Benchmark for NdPt3B (P4mm)

Volume: calculated: r2SCAN 16.42 Å³/atom; PBE 16.69 Å³/atom | experiment: 16.06 Å³/atom (diffraction)